First-principles data

PET-OMAD-S (machine-learned potential) run on NaBiS2 (space group R-3m), started as R-3m finished: V/N = 23.5 Å3/atom
vdW-DF-C09 run on GeIr3La4 (space group Pmm2, #25) finished: average DOS within approximately ±0.2 eV of the Fermi level = 0.603 states/eV per atom
HSE06+D3(BJ) run on orthorhombic acetic acid (C2H4O2) (remark: doubtful) finished: hole eff. mass (directional harmonic avg.) = 4.957 mₑ
DFT-r2SCAN run on CsTe (space group P-62m), at 0.5 GPa finished: V/N = 52.6 Å3/atom
r²SCAN+rVV10 run on Cr2Pd3Pt5 (space group Pm), spins ferromagnetic finished: formation energy = -0.18 eV per atom
r²SCAN+D3(BJ) run on SnTi2Te3Se3 (space group P3m1), on the lattice of SnPd2Te3Se3 finished: average DOS within approximately ±0.2 eV of the Fermi level = 0.587 states/eV per atom
DFT-PBEsol run on Hf2TaV3C4 (space group P-3m1), on the lattice of Ti2TaV3C4 finished: total magnetic moment per atom = 0.17 μB per atom
DFT-PBEsol run on GeTiO3 (space group P4mm) finished: hole eff. mass (directional harmonic avg.) = 0.602 mₑ
PET-OMat-S (machine-learned potential) run on GaGeSc (space group Cmcm, #63) finished: V/N = 18.6 Å3/atom
rMS-RPBEl run on CoGeV (space group P4/nmm, #129) finished: average DOS within approximately ±0.2 eV of the Fermi level = 0.299 states/eV per atom
DFT-PBEsol run on OSc6 (space group P-31m, #162), -2.4% biaxial strain in the (0001) plane finished: average DOS within approximately ±0.2 eV of the Fermi level = 1.499 states/eV per atom, strain energy = 12.53 meV atom⁻¹, average in-plane stress (σxx + σyy)/2 (tensile > 0) = -4.104 GPa
DFT-PBE run on Bi3CuMn5 (space group P63/mcm, #193) finished: largest local spin magnetic moment μ_spin = 3.440 Bohr magnetons
DFT-HSE06 run on ordered In0.4Ga0.6P0.8As0.2 (space group Cm, #8), at 6 GPa finished: computed band gap Eg = 1.98 eV
HSEsol run on 1T-PdSe2 (space group P-3m1, #164), -1% uniaxial strain along [1-100] finished: computed band gap Eg = 0.00 eV; vs measured: PdSe2 (orthorhombic, Pbca): band gap = 0.4 eV (polycrystal, thermal gap, p-type)
PET-OMat-S (machine-learned potential) run on CN2NbZr3 (space group Imm2, #44) finished: V/N = 13.8 Å3/atom
HSE06+D3 run on C10H8I2N2Pt (space group C2/c, #15) finished: length of lattice vector a = 17.51 Å, cell length b = 9.847 Å, lattice parameter c = 7.654 Å, crystallographic density Dx = 3.293 g cm⁻³, mean NN distance = 1.301 Å, interaxial angle β in the conventional cell = 112.4 deg
DFT-HSE06 run on HfZr4Zn5 (space group P4/mmm), -1.6% uniaxial strain along [100] finished: average DOS within approximately ±0.2 eV of the Fermi level = 0.201 states/eV per atom, strain energy = 1.136 meV atom⁻¹, σ (uniaxial, tension positive) = -1.278 GPa
DFT-PBEsol run on AlB2N2P (space group P3m1, #156) finished: strong-absorption onset (α = 10 μm⁻¹) = 3.533 eV, R(589 nm) = 22.77 %, refractive index at a wavelength of 589 nm = 2.825, k (589 nm) = 0.019, refractive index at a wavelength of 193 nm = 3.241, k (193 nm) = 1.359
DFT-r2SCAN run on 3C-Ag, +1.5% biaxial strain in the (111) plane (remark: doubtful: the k-mesh, or the interpolation on it, may be too coarse) finished: V/N = 17.6 Å3/atom; vs measured: unstrained Ag (Fm-3m): volume = 17.05 Å³/atom (293 K, diffraction)
DFT-r2SCAN run on NpP (space group P63/mmc, #194) (remark: doubtful: it relaxed to a cell whose proportions differ from the given one's by over 8%) finished: total magnetic moment per atom = 2.00 μB per atom
WC run on Ti3CoPd2Ge3 (space group Amm2) (remark: doubtful: it includes the strain energy of another functional's geometry) finished: formation energy = -0.70 eV per atom
r²SCAN+rVV10 run on SnPt2MoTe8 (space group P2/m) finished: V/N = 27.1 Å3/atom
DFT-PBEsol run on CoF4Sr (space group Cmcm, #63) finished: total magnetic moment per atom = 0.50 μB per atom
PET-OMat-S (machine-learned potential) run on Ag4Al5Ni (space group P3m1, #156), -3% biaxial strain in the (0001) plane finished: V/N = 15.6 Å3/atom